Calculated properties

AMSET without the carriers' screening of phonons (r²SCAN's bands fitted to HSE06's, with spin-orbit coupling) gives orthorhombic Mg3ZnS4 (Pmn2_1) (temperature: 900, bands: hse06, carriers: electrons, doping: 19) a Seebeck coefficient with 10¹⁹ electrons per cm³ at 900 K by AMSET of -265 μV/K, a peak power factor with electrons at 900 K by AMSET of 3.4 μW/(cm K²), a peak power factor with electrons at 900 K by AMSET along the best axis of 3.6 μW/(cm K²), a ratio of the best axis's peak power factor with electrons at 900 K by AMSET to the worst axis's at that doping of 1.1 and a peak figure of merit with electrons at 900 K for an assumed lattice of 0.25.

HSE06 predicts that trigonal Tl2SnAs2S6 (P-3) has a calculated band gap of 1.7 eV. In the lab, it shows an optical gap of 1.68 eV (at an unstated temperature, by diffuse reflectance).

r2SCAN predicts that tetragonal Ca5Si3 (I4/mcm) has a density of 2.19 g/cm³, an energy above competing phases of -4 meV/atom, a cohesive energy of 3.62 eV/atom and a states at Fermi level of 0.25 per eV per atom. Measurements on Ca5Si3 (I4/mcm) find a density of 2.22 g/cm³ (Cr5B3 type, single crystal, X-ray density).

r2SCAN predicts that TaNi6In (P63/mmc) has a formation energy of -0.2 eV per atom.